Simulation summary

crystal, method, computed band gap [eV], experiment
stannite-type Cu2ZnGeSe4, HSE12, 1.16, "Cu2ZnGeSe4 (I-4): band gap = 1.38 eV (powder, diffuse reflectance)"